orthorhombic Sc2TaNbO8 (space group Cmmm), 2/2 superlattice by r2SCAN -> volume 11.9 Å3/atom
rutile TiO2 (space group P42/mnm) by PBE -> volume 10.7 Å3/atom; vs experimental value: volume 10.41 Å³/atom (diffraction)
monoclinic Mg2SnGeO6 (space group Cm), 1/1 superlattice by PBEsol -> volume 11.8 Å3/atom
RuNiSi2 (space group Pmn21) by PET-OMat-S (machine-learned potential) -> volume 13.0 Å3/atom
ZrNbHfCN2 (space group Pmmn), 2 + 2 superlattice by PET-OMat-S (machine-learned potential) -> volume 11.9 Å3/atom
rhombohedral LiCuTa2O6 (space group R32), 1/1 superlattice by PBEsol -> volume 10.7 Å3/atom
In2GaAlP4 (space group Pmm2) by GFN1-xTB (tight binding) -> volume 23.8 Å3/atom
hexagonal Ba2AgAuBi2 (space group P-6m2), 1/1 superlattice by RPBE -> volume 35.4 Å3/atom
monoclinic Ga2AlBN2As2 (space group Pm), 1/1 superlattice by SevenNet-l3i5 (machine-learned potential) -> volume 15.0 Å3/atom
orthorhombic Cu2PdSn (space group Pmn21) by PET-OMat-S (machine-learned potential) -> volume 15.1 Å3/atom
monoclinic HfZr2MoC2N2 (space group Cm), 1/1 superlattice by MACE-MPA-0 (machine-learned potential) -> volume 12.2 Å3/atom
CsSnBrI2 perovskite (space group P4/mmm) by PBEsol -> volume 43.9 Å3/atom